{"formula": "ordered Ge₀.₅Si₀.₅O₂", "sg": "P2₁/c", "xc": "r²SCAN", "lowest zone-center optical phonon frequency (negative if imaginary) [cm^-1]": 178.9, "average high-frequency dielectric constant": 4.291, "mean long-wavelength refractive index": 2.071}
{"formula": "BiVO4", "sg": "P-4m2", "case": "at 10 GPa", "xc": "PBE", "length of lattice vector a [Å]": 3.425, "mass per unit volume [g/cm^3]": 7.901, "mean NN distance [Å]": 2.038, "minimum first-shell distance around Bi [Å]": 2.194, "longest Bi–neighbour distance in the first coordination sphere [Å]": 2.194, "volume change [%]": -8.130, "experiment": "BiVO4 (pucherite, Pbcn) at ambient pressure: density 6.57 g/cm³"}
{"formula": "Sr₂SnTiO₆", "sg": "P4/mmm", "xc": "SCAN", "calculated smallest direct gap [eV]": 2.843}
{"formula": "LiMnP₂", "sg": "P2₁/c", "xc": "PBE", "magnetic moment [μB/atom]": 0.0}
{"formula": "TiCoGa₅", "sg": "P4/mmm", "case": "-2% axial strain in the [001] direction", "xc": "rev-vdW-DF2", "cell volume per atom [Å^3/atom]": 15}
{"formula": "KScHf2O6", "sg": "Amm2", "case": "at 10 GPa", "xc": "GLLB-SC", "me* [m₀]": 2.26}
{"formula": "NaLi₂VO₃", "sg": "P4₂/mnm", "xc": "r²SCAN", "calculated gap between occupied and unoccupied bands at the sampled k-points (may overestimate the band gap, reported as 0 below 0.1 eV) [eV]": 0.00}
{"formula": "Na4SrSe2F2", "sg": "P4/mmm", "xc": "PBE+D3(BJ)", "cell volume per atom [Å^3/atom]": 27}
{"formula": "B₃SbP₄", "sg": "P4̄m2", "xc": "GFN1-xTB (tight binding)", "density of electronic states g(E) within roughly 0.2 eV on either side of the Fermi level [states/eV per atom]": 0.212}
{"formula": "ordered Sn₀.₁₂₅Ge₀.₈₇₅S", "sg": "Cm", "xc": "rVV10", "mass per unit volume [g/cm^3]": 4.038, "mean NN distance [Å]": 2.491, "length of lattice vector a [Å]": 8.810, "b [Å]": 7.545, "c-axis length [Å]": 10.93, "β angle of the conventional unit cell [deg]": 90.00}
{"formula": "ZrSi", "sg": "Cmcm", "xc": "PBEsol", "mass per unit volume [g/cm^3]": 4.933, "mean NN distance [Å]": 2.727, "length of lattice vector a [Å]": 3.687, "b [Å]": 6.393, "c-axis length [Å]": 6.814, "mean Zr-site bond distance (CN = 6) [Å]": 2.727, "experiment": "a = 3.764, b = 9.917, c = 3.748 Å (diffraction, on the paper's own axes); ZrSi (orthorhombic): density 5.66 g/cm³"}
{"formula": "WReSeTe3", "sg": "P3m1", "xc": "vdW-DF", "calculated electronic band gap [eV]": 0.0}
{"formula": "HfTi3C3N", "sg": "R3m", "case": "-1.5% biaxial strain in the (0001) plane", "xc": "PBEsol", "cell volume per atom [Å^3/atom]": 10}
{"formula": "Sr₄ZrMn₃O₁₂", "sg": "Cmmm", "xc": "PBE+U", "largest atomic spin magnetic moment [μB]": 3.400}
{"formula": "WC-type ZrTe", "case": "+0.75% (0001) biaxial strain", "xc": "PBE", "remark": "without LO-TO splitting", "highest Γ-point phonon frequency [cm^-1]": 199}
{"formula": "orthorhombic La₂TiO₅", "case": "+2% (010) biaxial strain", "xc": "SevenNet-0 (machine-learned potential)", "elastic strain energy [meV atom⁻¹]": 6.161, "mean in-plane stress (negative in compression) [GPa]": 3.074}
{"formula": "Pt₂Ge", "sg": "P6₃/mmc", "case": "P = 5 GPa", "xc": "PBEsol", "length of lattice vector a [Å]": 4.203, "c-axis length [Å]": 5.846, "mass per unit volume [g/cm^3]": 17.19, "mean NN distance [Å]": 2.562, "minimum first-shell distance around Ge [Å]": 2.426, "longest Ge–neighbour distance in the first coordination sphere [Å]": 2.426}
{"formula": "In3Pb", "sg": "Cmmm", "case": "on the lattice of In3Ga", "xc": "WC", "lowest zone-center optical phonon frequency (negative if imaginary) [cm^-1]": 38.31}
{"formula": "Rh", "sg": "Fm-3m", "case": "at 12 GPa", "xc": "LDA", "calculated electronic band gap [eV]": 0.0, "experiment": "Rh (Fm-3m) at ambient pressure: band gap 0 eV (a metal, no gap)"}
{"formula": "rock-salt RbBr", "case": "-2% axial strain in the [001] direction", "xc": "PET-OMAD-S (machine-learned potential)", "elastic strain energy [meV atom⁻¹]": 1.670, "σ_uniaxial (tensile > 0) [GPa]": -0.715}
{"formula": "alpha-NaN₃", "case": "P = 1.5 GPa", "xc": "PBEsol", "length of lattice vector a [Å]": 5.950, "b [Å]": 3.599, "c-axis length [Å]": 5.108, "mass per unit volume [g/cm^3]": 2.030, "mean NN distance [Å]": 1.488, "minimum first-shell distance around Na [Å]": 2.410, "experiment": "NaN3 (C2/m): a = 6.211, b = 3.658, c = 5.323 Å (on the paper's own axes); NaN3 (hexagonal, R-3m) at ambient pressure: density 1.846 g/cm³ (293 K)"}
{"formula": "Zn3SSe2", "sg": "I-4m2", "xc": "r²SCAN", "cell volume per atom [Å^3/atom]": 22}
{"formula": "Cs₂InBiBrCl₅", "sg": "I4mm", "case": "-0.75% axial strain in the [001] direction", "xc": "PBE", "cell volume per atom [Å^3/atom]": 39}
{"formula": "ordered AlAs₀.₇₅P₀.₂₅", "sg": "P4̄3m", "xc": "PBE+D2", "me* [m₀]": 0.30}
{"formula": "chalcopyrite MgSiN₂", "sg": "I4̄2d", "case": "-2.4% (001) biaxial strain", "xc": "r²SCAN+D4", "elastic strain energy [meV atom⁻¹]": 7.503, "mean in-plane stress (negative in compression) [GPa]": -4.830}
{"formula": "BaPbO₂", "sg": "R3̄m", "xc": "r²SCAN+rVV10", "elastic constant C44 [GPa]": 11.45, "isotropic Poisson ratio (VRH)": 0.347, "longitudinal acoustic velocity (polycrystalline average) [km s⁻¹]": 3.130, "transverse wave speed cT in a polycrystalline solid [km s⁻¹]": 1.513, "θD from the mean sound velocity [K]": 176.4}
{"formula": "ordered W₀.₂₅Mo₀.₇₅Si₂", "sg": "C2/m", "case": "-1.6% (001) biaxial strain", "xc": "r²SCAN", "length of lattice vector a [Å]": 8.313, "b [Å]": 3.155, "c-axis length [Å]": 12.46, "mass per unit volume [g/cm^3]": 7.377, "mean NN distance [Å]": 2.558, "minimum first-shell distance around Si [Å]": 2.548}
{"formula": "PtS₂", "case": "2D sheet", "xc": "AM05", "E_vac − E_VBM [eV]": 6.3}
{"formula": "Ru₂CoPtAl₄", "sg": "Cmmm", "xc": "PBEsol", "cell volume per atom [Å^3/atom]": 13}
{"formula": "NbHfSi₂", "sg": "Pmmn", "xc": "revPBE", "density of electronic states g(E) within roughly 0.2 eV on either side of the Fermi level [states/eV per atom]": 0.415}
{"formula": "ordered PtS₀.₅Se₁.₅", "case": "2D sheet, +4.8% in-plane biaxial strain", "xc": "PBE", "mean NN distance [Å]": 2.513, "thickness between the outermost atoms [Å]": 2.502, "minimum first-shell distance around Pt [Å]": 2.459, "longest Pt–neighbour distance in the first coordination sphere [Å]": 2.590}
{"formula": "BaAl₂", "sg": "Fd3̄m", "xc": "PBEsol", "cell volume per atom [Å^3/atom]": 25}